Calculated properties

Within DFT (r2SCAN), Co2 Fe1 Pt6 (No. 12) is found to have a resistivity times mean free path along worst axis of 15.9 ×10⁻¹⁶ Ω m² and a spin polarisation of current of 47 %.
Bi1 Cl6 K1 Sr1 (No. 163) was studied in hybrid DFT (HSE06), where its calculated least direct gap equals 5.30 eV, its calculated band gap with spin-orbit coupling equals 4.09 eV and its calculated least direct gap with spin-orbit coupling equals 4.09 eV.
Within DFT (r2SCAN), Eu1 Fe2 P2 (No. 139) is found to have a net moment of 0.00 μB per atom. In the lab, Eu1 Fe2 P2 (I4/mmm) shows a saturation moment per atom of 1.34 μB (ThCr2Si2-type, powder, 2 K, magnetization vs field).
Ba6 Cl3 S2 Sb1 (No. 12) was studied in r2SCAN+rVV10, where its colour CIELAB (L*) equals 42, its colour CIELAB (a*) equals -7, its colour CIELAB (b*) equals -3 and its colour CIELAB (C*) equals 7.
Ga1 Si1 Ti4 (No. 124) was studied in DFT (r2SCAN), where its reflectance (450 nm) equals 51 %, its reflectance (550 nm) equals 53 %, its reflectance (633 nm) equals 54 % and its reflectance (650 nm) equals 53 %.
Within DFT (r2SCAN), La2TiP2N6 (R-3m) is found to have a gap slope with pressure of -1.2 meV/GPa, a calculated gap slope with log volume of 0.22 eV, a calculated least direct gap slope with log volume of -1.13 eV and a hydrostatic bulk modulus of 185 GPa.
Within DFT (r2SCAN), La2 Ni3 Pt1 Sn4 (No. 115) is found to have an electrons per atom (filled shells, Pt 5d) of 9.0, a band centre from the Fermi level (filled shells, Pt 5d) of -3.49 eV, an electrons per atom (filled shells, Sn 5s) of 1.4, a band centre from the Fermi level (filled shells, Sn 5s) of -7.76 eV, an electrons per atom (filled shells, Sn 5p) of 2.8 and a band centre from the Fermi level (filled shells, Sn 5p) of -2.98 eV.
Within DFT (r2SCAN), Cr1 Ru3 Sc2 (No. 194) is found to have a mean Bader charge (Sc) of 1.55 e, a mean Bader charge (Cr) of 0.37 e and a mean Bader charge (Ru) of -1.16 e.
AlAs3S5Cl4 (P21/m) was studied in r2SCAN+rVV10, where its mean Bader basin volume (Al) equals 4.5 Å³, its mean Bader basin volume (As) equals 20.6 Å³, its mean Bader basin volume (S) equals 27.4 Å³ and its mean Bader basin volume (Cl) equals 33.1 Å³.
Within r2SCAN+rVV10, ordered Sr2.5Ca0.5As2 (No. 71) is found to have a shear modulus of 16.6 GPa, a Young's modulus of 43.2 GPa, a Poisson ratio of 0.30, a density of 3.70 g/cm³, a hydrostatic bulk modulus of 36.0 GPa and a universal anisotropy index of 0.89.
Within DFT (r2SCAN), Ca3 F2 O12 Ta4 (No. 166) is found to have a hole mass (in the ab plane) of 1.9 m_e.
La1 Mg2 Y1 (No. 225) was studied in DFT (r2SCAN), where its unscreened plasma energy of free electrons equals 3.15 eV, its lowest plasmon equals 4.89 eV, its width of clear window above plasmon equals 0.00 eV, its plasmonic quality −ε1/ε2 at 633 nm equals 0.17, its sunlight absorbed by an opaque piece equals 42 % and its daylight through a 10 nm film equals 28 %.
Within DFT (r2SCAN), Sc6Fe2Ag (Immm) is found to have a volume of 20.4 Å³ per atom.
Within r2SCAN+U, Ce1 Cl4 Ra1 (No. 15) is found to have a mean Bader charge (Ra) of 1.67 e, a mean Bader charge (Ce) of 1.55 e and a mean Bader charge (Cl) of -0.80 e.
Within DFT (r2SCAN), Ga2 Sn2 Sr1 (No. 139) is found to have an electrons per atom (filled shells, Ga 4s) of 1.2, a band centre from the Fermi level (filled shells, Ga 4s) of -6.79 eV, an electrons per atom (filled shells, Ga 4p) of 2.3, a band centre from the Fermi level (filled shells, Ga 4p) of -3.63 eV, an electrons per atom (filled shells, Sn 5s) of 1.5 and a band centre from the Fermi level (filled shells, Sn 5s) of -7.10 eV.
Within DFT (r2SCAN), Ni4 P4 Ti2 Zr1 (No. 6) is found to have a mean Bader basin volume (Zr) of 12.4 Å³, a mean Bader basin volume (Ti) of 9.6 Å³, a mean Bader basin volume (Ni) of 11.8 Å³ and a mean Bader basin volume (P) of 17.8 Å³.
Within r2SCAN+U, LaMnGaO5 (Pbam) is found to have a quadrupole coupling size (Mn) of 21.6 MHz, a highest NQR line (Mn) of 6.39 MHz, a field gradient Vzz (Ga) of 6.73 ×10²¹ V/m², a field gradient's asymmetry (Ga) of 0.21, a quadrupole coupling size (Ga) of 27.8 MHz and a highest NQR line (Ga) of 14.0 MHz.
Within DFT (r2SCAN), Mg2 Pd3 Sb3 Ta1 (No. 9) is found to have a nearest neighbours (Ta–Pd) of 2.61 Å, a nearest neighbours (Pd–Sb) of 2.68 Å and a nearest neighbours (Mg–Pd) of 2.73 Å.
Np1 Se4 Tl2 Y1 (No. 10) was studied in r2SCAN+rVV10, where its mean Bader charge (Tl) equals 0.57 e, its mean Bader charge (Y) equals 1.95 e, its mean Bader charge (Np) equals 1.77 e and its mean Bader charge (Se) equals -1.21 e.
Ga1 Se8 Ti1 V3 (No. 160) was studied in DFT (r2SCAN), where its bulk over shear modulus equals 1.61, its longitudinal sound speed equals 4.55 km/s, its transverse sound speed equals 2.65 km/s, its mean sound speed equals 2.94 km/s, its Debye temperature equals 315 K and its minimum lattice thermal conductivity equals 0.71 W/(m K).
Within r2SCAN+rVV10, I6 Rb1 Sr2 Tl1 (No. 146) is found to have an energy of formation of -1.62 eV per atom.
Within DFT (r2SCAN), Er5 Si3 (No. 193) is found to have an absorption of a small sphere in water (400 to 700 nm) of 15 μm²/μm³ and an absorption of a small sphere in water (700 to 1350 nm) of 4.8 μm²/μm³.
Within DFT (r2SCAN), Co4 Hf1 V1 (No. 216) is found to have a states at the Fermi level per eV per atom of its element (Hf 5d) of 0.26, a states at the Fermi level per eV per atom of its element (V 3d) of 0.52 and a states at the Fermi level per eV per atom of its element (Co 3d) of 1.01.
Sc4SiCBi (Cmcm) was studied in DFT (r2SCAN), where its resistivity times mean free path along worst axis equals 27.7 ×10⁻¹⁶ Ω m².
Within DFT (r2SCAN), Fe3Co (I4/mmm) is found to have a log moment slope with log volume of 0.41 and a hydrostatic bulk modulus of 200 GPa.
Within r2SCAN+U, Ba1 Cu1 O5 Pu1 (No. 15) is found to have an energy of formation of -2.31 eV per atom.
Within DFT (r2SCAN), Mn2Ru (Fd-3m) is found to have a plasma frequency of 1.92 eV, a rms Fermi velocity of 1.27 ×10⁵ m/s and a resistivity times mean free path of 19.5 ×10⁻¹⁶ Ω m².
Within DFT (r2SCAN), Mo1 Ta1 W4 (No. 11) is found to have a shear modulus of 140 GPa, a Young's modulus of 362 GPa, a Poisson ratio of 0.29, a density of 17.4 g/cm³, a hydrostatic bulk modulus of 292 GPa and a universal anisotropy index of 0.08.
Within DFT (r2SCAN), Lu1 Ni4 P2 (No. 136) is found to have a permittivity at 633 nm (ε1) of -3.7 and a permittivity at 633 nm (ε2) of 14.
Within r2SCAN+rVV10, chromium thiophosphate (CrPS4) (No. 2) is found to have a mean Bader basin volume (Cr) of 10.3 Å³, a mean Bader basin volume (P) of 9.9 Å³ and a mean Bader basin volume (S) of 27.5 Å³.
Within r2SCAN+rVV10, Ce1 La1 Se4 Tl2 (No. 10) is found to have a hole mass (along b) of 34 m_e.
Bi1 Hf1 P1 Zr1 (No. 186) was studied in DFT (r2SCAN), where its electrons per atom (filled shells, Bi 6p) equals 3.6, its band centre from the Fermi level (filled shells, Bi 6p) equals -2.79 eV, its electrons per atom (filled shells, P 3p) equals 3.7 and its band centre from the Fermi level (filled shells, P 3p) equals -4.28 eV.